Calculated properties

crystal  space group  case  theory  volume [Å³/atom]  lab value
Ti3N2  R3m, #160  -  r2SCAN+rVV10  11.2  -
WV  Pm-3m  -  r2SCAN+rVV10  14.3  -
Zr3Ir6Fe2Co  C2/m, #12  -  PET-OMat-S (machine-learned potential)  15.0  -
ordered Cd0.25Hg0.5Zn0.25Te0.25S0.75  Cm, #8  -  r²SCAN  26.3  -
RuPtGaAl  F-43m, #216  -  GGA-PBEsol  13.7  -
MgCdHgS3  P-4m2, #115  -  GGA-PBEsol  24.2  -
RbNaMgO2  C2/c  +1.5% biaxial strain in the (001) plane  MACE-MPA-0 (machine-learned potential)  16.8  -
laitakarite (Bi4Se3)  -  -  r2SCAN+D3(BJ)  30.6  volume 30.08 Å³/atom (diffraction)
CaZn2N2  P-3m1, #164  -  HSE  12.4  -
ordered Mg0.25Cd0.25Zn0.5Te  Cm, #8  -  SevenNet-0+D3(BJ) (machine-learned potential)  30.8  -
HfFeCoGa  F-43m, #216  -  PET-OMat-S (machine-learned potential)  13.5  -
Ti3AlC  Pm-3m  -  DFT-LDA  13.9  -